ordered Mg$_{0.2}$Cd$_{0.2}$Zn$_{0.6}$S (R3m, #160) (-2% [1$\bar{1}$00] uniaxial strain) was studied in r²SCAN, where its E(ε) − E(0) equals 1.972 meV/atom and its longitudinal stress in uniaxial tension (+) or compression (−) equals -1.466 GPa.
zinc titanium tin oxide (Zn$_{2}$TiSnO$_{6}$) (R3, #146) (using the Zn$_{2}$HfSnO$_{6}$ cell parameters) was studied in GGA-PBEsol, where its minimum optical phonon frequency ω$_{min}$ at the Γ point (imaginary modes negative) equals 71.60 cm⁻¹.
tungsten cobalt germanide (WCoGe) (P6$_{3}$mc, #186) was studied in HSE12s+SOC, where its D(E) averaged from about 0.2 eV below to about 0.2 eV above E$_{F}$ equals 0.423 states/eV per atom.
intermetallic NbCo$_{2}$Ga (I4/mmm, #139) was studied in r²SCAN, where its D(E) averaged from about 0.4 eV below to about 0.4 eV above E$_{F}$ equals 0.258 states/eV per atom, its spin polarisation near the Fermi level equals 74.86 %, its ω$_{max}$(Γ) of the simulation cell equals 257.0 cm⁻¹ and its largest single-site spin moment (m$_{max}$) equals 1.169 Bohr magnetons.
ordered BeCdSe$_{0.5}$Te$_{1.5}$ (Fmm2, #42) was studied in r²SCAN, where its incompressibility equals 52 GPa.
Within GGA-PBEsol, Ga2Al4P5As (P3m1) is found to have a CBM effective mass of 0.34 mₑ.
Within HSE, Cd6HfO8 (Fm-3m) is found to have a theoretical band gap E$_{g}$ of 1.6 eV.
CsZn4BiAs2 (P4/mmm) (at 2 GPa) was studied in r²SCAN, where its D(E) averaged from about 0.2 eV below to about 0.2 eV above E$_{F}$ equals 0.079 states/eV per atom.
intermetallic BaCaMg (I4mm, #107) ((110) biaxial strain, ε = +1%) was studied in r²SCAN, where its minimum optical phonon frequency ω$_{min}$ at the Γ point (imaginary modes negative) equals 84.40 cm⁻¹.
Within HSE06+D3(BJ), 2H-WS2 (P63/mmc) (+1.5% biaxial strain in the (0001) plane, other dimensions held) is found to have a theoretical direct gap E$_{g}$,dir of 2.031 eV. In experiments on unstrained WS2 (P63/mmc), the smallest direct gap is 1.98 eV (300 K, A exciton transition energy, exciton binding not added).
Within HISS, 3R-TaSe$_{2}$ (under an applied pressure of 2 GPa) is found to have a theoretical band gap E$_{g}$ of 0.0 eV. In the lab, TaSe2 (R3m) at ambient pressure shows a band gap of 0 eV (a metal, no gap).
TiZrSn2Bi2 (P4mm) was studied in vdW-DF3-opt1, where its D(E) averaged from about 0.2 eV below to about 0.2 eV above E$_{F}$ equals 0.540 states/eV per atom.
intermetallic RuPdAl$_{2}$ (P4/mmm, #123) was studied in LDA, where its V/N equals 13 Å³/atom.
Within r²SCAN, intermetallic HfIr$_{2}$Ga (I4/mmm, #139) ((001) biaxial strain, ε = -1.6%) is found to have a minimum optical phonon frequency ω$_{min}$ at the Γ point (imaginary modes negative) of 122.9 cm⁻¹.
Within PBEsol+D3, BN (F$\bar{4}$3m, #216) is found to have a theoretical direct gap E$_{g}$,dir of 8.871 eV. Experimentally, BN (hexagonal (h-BN), P63/mmc) has a smallest direct gap of 6.4 eV (film, 300 K, photocurrent spectroscopy).
Within GGA-PBEsol, Ba4Sb3AsO14 (C2/m) is found to have a static relative permittivity of 21.
Cu$_{3}$Ti$_{3}$SiGe$_{2}$ (P$\bar{6}$2m, #189) (using the Sc$_{3}$Cu$_{3}$SiGe$_{2}$ cell parameters) was studied in GGA-PBEsol, where its D(E) averaged from about 0.2 eV below to about 0.2 eV above E$_{F}$ equals 0.901 states/eV per atom.
Within rSCAN, Cu3Au-type PbPt$_{3}$ is found to have a V/N of 17 Å³/atom. When PbPt3 (Pm-3m) is measured, the volume is 16.71 Å³/atom (diffraction).
Within GGA-PBEsol, ordered In$_{0.2}$Ga$_{0.8}$As$_{0.6}$Sb$_{0.4}$ (R3m, #160) is found to have a Debye temperature from elastic constants of 271.2 K.
Within LDA, ordered TiSi$_{0.75}$Ge$_{0.25}$ (C2/m, #12) (remark: doubtful: it includes the strain energy of another functional's geometry) is found to have an enthalpy of formation of -0.6 eV/atom.
intermetallic Ti$_{4}$Fe (I4/m, #87) was studied in vdW-DF-cx, where its D(E) averaged from about 0.2 eV below to about 0.2 eV above E$_{F}$ equals 1.302 states/eV per atom.
Within HSE, lanthanum titanium aluminum carbide (La$_{5}$TiAl$_{2}$C$_{2}$) (I4/mmm, #139) is found to have an incompressibility of 68 GPa.
MoP (P-6m2) (+2.4% uniaxial strain along [1-100]) was studied in GGA-PBEsol, where its V/N equals 14 Å³/atom. As measured, unstrained MoP (P-6m2) has a volume of 14.35 Å³/atom (diffraction).
Within r²SCAN, ordered In$_{0.5}$Ga$_{0.5}$AlBSb$_{3}$ (Cm, #8) is found to have a D(E) averaged from about 0.4 eV below to about 0.4 eV above E$_{F}$ of 0.059 states/eV per atom, an ω$_{max}$(Γ) of the simulation cell of 537.1 cm⁻¹ and a ΔH$_{mix}$ relative to InAlBSb$_{3}$ (P3m1) and GaAlBSb$_{3}$ (P3m1) of 4.588 meV/atom.
ordered Cd$_{0.75}$Hg$_{0.25}$F$_{2}$ (Pm, #6) was studied in r²SCAN, where its theoretical band gap E$_{g}$ equals 2.8 eV.
intermetallic NbVW (P$\bar{3}$m1, #164) (sheared by +3.6% between the [0001] and [1$\bar{1}$00] axes) was studied in r²SCAN, where its minimum optical phonon frequency ω$_{min}$ at the Γ point (imaginary modes negative) equals 132.0 cm⁻¹.
Within N12, AuBiS2 (R-3m) (+1.5% biaxial strain in the (0001) plane) (remark: without LO-TO splitting) is found to have a highest-frequency Γ mode without LO–TO splitting of 388 cm⁻¹.
Th$_{2}$HfO$_{3}$I$_{6}$ (Cm, #8) was studied in HSE06+D3(BJ), where its m$_{h}$* (harmonic average over directions) equals 0.425 mₑ, its polycrystalline shear modulus in the Voigt-Reuss-Hill approximation equals 24.02 GPa, its polycrystalline Young's modulus (Hill) equals 62.33 GPa, its ω$_{max}$(Γ) of the simulation cell equals 507.9 cm⁻¹, its ΔH$_{mix}$ relative to ThOI$_{2}$ (R3m) and HfOI$_{2}$ (R3m) equals 14.79 meV/atom and its Poisson's ratio (Hill) equals 0.298.
ZnY4Se7 (Cm) was studied in LDA, where its V/N equals 23 Å³/atom.
Within HISS, α-YC$_{2}$ (+2% [110] uniaxial strain) (remark: without LO-TO splitting) is found to have a highest-frequency Γ mode without LO–TO splitting of 1782 cm⁻¹.
Within r²SCAN, ordered Hf$_{0.5}$Zr$_{0.5}$B$_{2}$ (Pmmm, #47) is found to have a cell parameter a of 3.153 Å, a length of lattice vector b of 3.514 Å, a c of 5.461 Å, a mass per unit volume of 8.590 g/cm^3 and an average nearest-neighbor distance ⟨d$_{NN}$⟩ of 2.051 Å.
Within HSE06+D3, ordered GaTe$_{0.5}$S$_{0.5}$ (P6$_{3}$mc, #186) ((0001) biaxial strain, ε = +2.4%) is found to have a minimum optical phonon frequency ω$_{min}$ at the Γ point (imaginary modes negative) of 16.66 cm⁻¹.